First-principles data

With r²SCAN+D3(BJ), we obtain for Sb4Se2S3 (C2/c) a calculated band gap of 0.70 eV.
With GGA-PBEsol, we obtain for Cr2Mn3Al (P4/mmm) (biaxially strained by -0.75% in the (100) plane) a volume per atom of 11.0 Å^3/atom.
With PBEsol+DMFT, we obtain for lanthanum copper oxide (I4/mmm) (in the Gd2CuO4 lattice) a largest local d moment surviving at long times in the paramagnet of 0.154 μ_B, a highest instantaneous on-site magnetic moment of the d electrons of 0.757 μ_B and a quasiparticle mass enhancement of 1.590.
With optB88-vdW, we obtain for β-CrPO4 (Cmcm) (no spin) (remark: doubtful: it includes the strain energy of another functional's geometry) an E − E(FM start) of 1394 meV per Cr atom.
Calculations on trirutile Ta2VO6 (biaxially strained by -1% in the (100) plane) with r²SCAN (remark: not the ground state) yield a total magnetic moment per atom of 0.33 μ_B/atom.
Calculations on Ni2Pd2Au3In2 (P-1) (57% unlike-species pairs, P-1 ordering) with GGA-PBEsol yield a calculated band gap of 0.00 eV.
With SevenNet-l3i5 (machine-learned potential), we obtain for Lu2Ni4InSi3 (P-4m2) a second-order elastic constant C44 of 39.89 GPa, a VRH Poisson's ratio of 0.371, a polycrystalline longitudinal elastic wave velocity vl of 4.692 km s⁻¹, a transverse elastic wave velocity in the polycrystal of 2.123 km s⁻¹ and a Debye temperature from elastic constants of 286.4 K.
Calculations on In8N3As4P (P3m1) with OFR2 yield a density of states N(E) averaged over approximately EF ± 0.4 eV of 0.117 states/eV per atom.
Calculations on Ir3Fe3Cu2 (Cmmm) with GGA-PBEsol yield a volume per atom of 12.4 Å^3/atom.
With r²SCAN, we obtain for In3Al2Ga2Sb2As5 (Cm) a crystal density of 5.118 g cm⁻³, an average nearest-neighbor distance ⟨dNN⟩ of 2.542 Å, a lattice parameter a of 18.46 Å, a unit-cell edge length b of 4.226 Å, a c of 10.38 Å and an angle β between the conventional lattice vectors a and c of 112.1 degrees.
Calculations on TaNb2Mo2W6 (Cm) (biaxially strained by -3% in the (100) plane) with HSE03 yield a calculated band gap of 0.00 eV.
Calculations on Nb2AlC MAX phase (+2.4% [11-20] uniaxial strain) with PBEsol+DMFT yield a largest local d moment surviving at long times in the paramagnet of 0.000 μ_B, a highest instantaneous on-site magnetic moment of the d electrons of 1.696 μ_B and a quasiparticle mass enhancement of 1.082.
Calculations on ordered Ba0.5Sr0.5Ca2PAs (I4mm) with HSE yield a volume per atom of 35.4 Å^3/atom.
Calculations on InBiS2 (C2/m) with r²SCAN-L yield a density of states N(E) averaged over approximately EF ± 0.2 eV of 0.143 states/eV per atom.
With LDA (VWN), we obtain for alpha-PbO (P4/nmm) a calculated Eg^dir of 2.213 eV. In the lab, it shows a smallest direct gap of 2.84 eV (300 K, optical absorption).
Calculations on MnCo2Ge (Fm-3m) with PBEsol+SOC yield a density of states N(E) averaged over approximately EF ± 0.2 eV of 0.316 states/eV per atom, a maximum local spin moment of 3.013 μ_B and a magnitude of the largest atomic orbital magnetic moment of 0.028 μ_B. In experiments on it, the ordered moment is 3.25 μB (for Mn, XMCD).
With HSE, we obtain for Re3Si (Fm-3m) (in the Ti3Si lattice) a density of states N(E) averaged over approximately EF ± 0.2 eV of 0.647 states/eV per atom.
With B1WC, we obtain for La3CoAlS7 (P63) (spins ferromagnetic) a maximum local spin moment of 2.461 μ_B.
With HSE, we obtain for Al3VO7 (R3m) a volume per atom of 10.9 Å^3/atom.
With GGA-PBEsol, we obtain for FeRh2S4 (P-1) (+1% [001] uniaxial strain) a total magnetic moment per atom of 0.00 μ_B/atom.
With HSE, we obtain for B2 uranium monoarsenide a total magnetic moment per atom of 1.48 μ_B/atom.
With GGA-PBEsol, we obtain for cubic Hf3N4 (I-43d) (+2.4% uniaxial strain along [111]) a volume per atom of 10.6 Å^3/atom. When unstrained Hf3N4 (I-43d) is measured, the volume is 10.75 Å³/atom (diffraction).
With optPBE-vdW, we obtain for C15 LuNi2 (in the PuNi2 lattice) a density of states N(E) averaged over approximately EF ± 0.2 eV of 0.688 states/eV per atom, a Hill-averaged shear modulus GH of 44.75 GPa, a Hill-averaged Young's modulus of 118.7 GPa, a second-order elastic constant C11 of 157.8 GPa, a second-order elastic constant C12 of 92.55 GPa and a second-order elastic constant C44 of 55.27 GPa.
Calculations on Sb2B2P3As (P3m1) (in the Al2B2P3As lattice) with r²SCAN yield a density of states N(E) averaged over approximately EF ± 0.2 eV of 0.309 states/eV per atom.